Computed values

hexagonal Y$_{2}$ScN$_{2}$Cl (P6$_{3}$/mmc, hexagonal)
functional: DFT (r2SCAN)
spin polarization of the current (negative for minority spin): 0.00 %
minimum plasma energy ħω_p over all directions: 1.66 eV
free-carrier plasma frequency along the direction where it is highest: 3.13 eV
ρλ product: 26.5 10⁻¹⁶ Ω m²
resistivity × electron MFP, best axis: 20.9 10⁻¹⁶ Ω m²
worst-axis ρλ product: 58.4 10⁻¹⁶ Ω m²

cubic zirconium dodecaboride (Fm-3m, cubic)
functional: linear response in r2SCAN
electron-phonon interaction constant λ: 0.70

orthorhombic TlIn$_{3}$S$_{3}$ (Pnnm, orthorhombic), temperature: 300, mass of: Tl, mass: 115.0
functional: Boltzmann equation in r2SCAN, with Tl's mass set to 115
Tr(κ$_{ph}$)/3 at room temperature from the phonon Boltzmann equation at the r2SCAN level, with one atomic species assigned a different mass: 1.22 W/m-K
phonon thermal conductivity κ$_{ph}$ in the highest-κ direction at room temperature, from the Boltzmann equation with r2SCAN and a modified mass for one element: 2.05 W/m-K
lowest directional κ$_{L}$ at room temperature (r2SCAN, phonon BTE, mass of one element altered): 0.58 W/m-K
ratio of κ$_{ph}$ along the most conductive direction to that along the least conductive at room temperature with one element assigned a different mass (Boltzmann transport, r²SCAN meta-GGA): 3.54
orientationally averaged lattice thermal conductivity κ$_{l}$ at room temperature with monoisotopic elements and mass substitution on one species (Peierls–Boltzmann equation, r2SCAN): 1.22 W/m-K
r²SCAN BTE mode-averaged phonon linewidth normalized by frequency at room temperature with mass substitution on one element: 2.71 %

CoAuO2 (Pna21)
functional: r2SCAN+U
bulk modulus B: 89 GPa

orthorhombic niobium oxytrifluoride (P2$_{1}$2$_{1}$2$_{1}$, orthorhombic)
functional: hybrid DFT (HSE06)
computed energy gap: 5.41 eV

Pt2Mo-type MoNi$_{2}$
functional: OFR2
mean atomic volume: 11.9 A^3/atom

monoclinic Mg$_{5}$Ga$_{6}$O$_{14}$ (C2/m, monoclinic)
functional: DD-RSH-CAM with spin-orbit coupling
computed excess of the smallest direct bandgap over the fundamental bandgap at the DD-RSH-CAM level: 0.05 eV

Ti2N2F (I4/mmm)
functional: DFT (PBEsol)
mean atomic volume: 10.3 A^3/atom

CsGaP2 (P21), temperature: 900, bands: hse06, carriers: electrons, doping: 19
functional: phonons at Γ and the response to a field (r2SCAN)
static dielectric constant used in AMSET: 9.4
effective PO phonon energy ħω_PO: 18 meV

rock salt cadmium sulfide
functional: hybrid DFT (HSE06)
computed smallest direct gap: 2.77 eV
experiment: CdS (P63mc): band gap = 2.58 eV (at 1.3 K)

NaSbTeSe (R3m), temperature: 900, bands: hse06, carriers: holes, doping: 19
functional: perturbation theory (r2SCAN)
optical dielectric constant (AMSET input): 12.4

rhombohedral Zr$_{7}$N$_{6}$H$_{2}$ (R-3m, rhombohedral)
functional: DFT (r2SCAN)
shear modulus of elasticity: 139 GPa
Young's modulus E: 349 GPa

tetragonal Ni$_{3}$Be$_{2}$Zn (P4/mmm, tetragonal)
functional: DFT (r2SCAN)
ΔE$_{f}$: -0.39 eV per atom

TlSe-type In$_{0.5}$Ga$_{0.5}$Se
functional: DFT (r2SCAN)
crystallographic density D$_{x}$: 5.45 g/cm³
energy relative to competing phases: 100 meV per atom
E$_{coh}$ per atom: 3.16 eV per atom

monoclinic Bi$_{2}$CoMnO$_{6}$ (C2/c, monoclinic)
functional: r2SCAN+U
crystallographic density D$_{x}$: 8.74 g/cm³
energy relative to competing phases: 22 meV per atom

epsilon-tantalum nitride (P-62m, hexagonal), (10-11) surface plane
functional: DFT (r2SCAN)
E$_{vac}$ − E$_{F}$: 4.01 eV
experiment: TaN (phase not stated): work function = 4.3 eV (film, approximate, gate metal)